First-principles data

## Hf2Cu2Ga3 (Cmmm), (010) surface
r2SCAN results
remark: on (010), with the saddle 0.39 eV below the gas
dissociative adsorption barrier of gas-phase NH$_{3}$ (r2SCAN): 0.00 eV

## Hf3 Sc1 Si4 (Pmm2)
r²SCAN+rVV10 results
volume: 17.0 Å³/atom

## In2 Se3 (P-3m1)
GLLB-SC results
calculated difference between the direct and fundamental band gaps (GLLB-SC): 0.49 eV

## Pr2Ti2O7 (P21)
HSE06 (on a learned potential's structures, which DFT didn't relax again where its forces were small, with any size correction from that potential's own relaxations, and in HSE06's lattice) results
E$_{m}$ (Cu_i, lowest-barrier path, HSE06): 0.329 eV

## Sb1 Sn5 Te4 (R-3m)
r²SCAN+rVV10 results
bulk modulus B: 49 GPa

## Cl1 Cu1 O2 Sr2 (R-3m), (0001) facet
r²SCAN+rVV10 results
specific surface energy: 0.68 J m⁻²

## Mg1 N3 Ta2 (P6$_{3}$/mcm)
r2SCAN results
modulus of rigidity (G): 220 GPa
elastic modulus (E): 529 GPa

## Ca2 Ge7 O16 (P-4b2), vanadium dopant on a calcium site
the study of a defect in HSE06 (with r²SCAN's lattice and size correction) results
depth of the defect donor level from the conduction band edge (HSE06 hybrid functional): 1.99 eV
distance of the deepest charge transition level from the closer band edge, calculated with HSE06: 1.99 eV

## B1 Hf2 Pb1 (P6$_{3}$/mmc)
r2SCAN results
modulus of rigidity (G): 78 GPa
elastic modulus (E): 191 GPa

## Ta$_{4}$AlC$_{3}$ MAX phase, compare: mixture
PBEsol results
V$_{PBEsol}$: 12.61 Å³/atom
energy of formation ΔE$_{f}$ (GGA-PBEsol): -0.650 eV/atom
observed: volume 12.64 Å³/atom (293 K, diffraction)

## Ca1 Cu3 Se3 (R-3)
r2SCAN results
density: 5.48 g/cm³
formation energy ΔE$_{cp}$ relative to the most competing phases: 47 meV/atom
cohesive energy E$_{c}$: 3.80 eV/atom
density of states at the Fermi energy: 0.58 per eV per atom

## Ga2TeS2 (I41md)
G0W0 with spin-orbit coupling results
calculated band gap: 3.40 eV

## Ca1 Cr1 F6 (R-3)
r²SCAN+U results
remark: the magnetic order is undecided
maximum on-site magnetic moment: 1.63 Bohr magnetons
μ$_{0M}$: 0.20 T
energy by which FM order is favored over the best competing order: 0.0 meV per magnetic atom

## L12 TiCo$_{3}$, (111) facet
r2SCAN results
adsorption energy of the undissociated H$_{2}$O molecule with the r²SCAN meta-GGA: -0.94 eV

## Al1 Au8 In2 (Immm), (011) facet
RPBE results
remark: relaxed again to a b axis 12% longer than its try's
E$_{ad}$ of H using RPBE: 0.143 eV
ΔE$_{ads}$(CO) at the RPBE level: -0.08 eV
ΔE_H* − ΔE_CO* from RPBE: 0.22 eV

## Ga5 Ti2 (P4/mbm), (310) facet
r2SCAN results
specific surface energy: 1.49 J m⁻²

## HfNi12Ga3 (P4/mmm), (114) surface
r2SCAN results
work function Φ: 4.75 eV

## Ga1 Li1 Ni3 (Pnma)
r2SCAN results
modulus of rigidity (G): 50 GPa
elastic modulus (E): 135 GPa

## Al1 N1 O1 Zn1 (Pca2$_{1}$)
TASK results
calculated TASK lowest direct band gap minus fundamental band gap: 0.00 eV

## SnGeS3 (P21/c)
r²SCAN+rVV10 results
heat of formation: -0.45 eV/atom

## Al2 C2 Ca1 (P-3m1)
r2SCAN results
bulk modulus B: 132 GPa

## Rh1 Ta5 (Cmmm)
r2SCAN results
density: 15.96 g/cm³
formation energy ΔE$_{cp}$ relative to the most competing phases: 16 meV/atom
cohesive energy E$_{c}$: 7.77 eV/atom
density of states at the Fermi energy: 0.82 per eV per atom

## double perovskite Sr$_{2}$LuSbO$_{6}$ (P2$_{1}$/c), spin-unpolarized
r2SCAN results
density: 6.87 g/cm³
cohesive energy E$_{c}$: 5.70 eV/atom
observed: Sr2LuSbO6 (cubic, Fm-3m): density 6.9 g/cm³

## Ga2 Te3 (Cc)
derived from HSE06, and from the study of doping limits (r²SCAN, against HSE06's band edges) results
energy difference between the n-type and p-type doping limits: 1.38 eV

## ZnBe31O32 (Fmm2)
HSE06 results
calculated band gap: 8.41 eV

## Al1 Ge2 Ir2 (P-3m1), (01-12) facet
r2SCAN results
work function Φ: 4.85 eV

## Rb16Fe15PtF48 (Fmmm)
r²SCAN+U results
magnetic moment per atom: 0.03 μ_B/atom

## Au1 Cu3 Ga1 (Pnma)
r2SCAN results
volume: 13.3 Å³/atom

## Cd1 In1 Sb1 Te1 (R3m)
HSE06 results
calculated minimum vertical gap between the valence and conduction bands: 0.70 eV
calculated electronic band gap E$_{g}$ with SOC included: 0.45 eV

## Al2 As1 Sb1 (I-42d)
r2SCAN results
bulk modulus B: 65 GPa

## In4 P1 Sb3 (I-42m)
r²SCAN+rVV10 results
density: 5.53 g/cm³
formation energy ΔE$_{cp}$ relative to the most competing phases: 19 meV/atom
cohesive energy E$_{c}$: 3.03 eV/atom

## wurtzite GaAs (P63mc)
HSE06 results
calculated minimum vertical gap between the valence and conduction bands: 1.44 eV
calculated electronic band gap E$_{g}$ with SOC included: 1.32 eV
observed: GaAs (F-43m): band gap 1.42 eV (300 K, bulk); GaAs (phase not stated): band gap 1.4 eV (direct, absorption edge)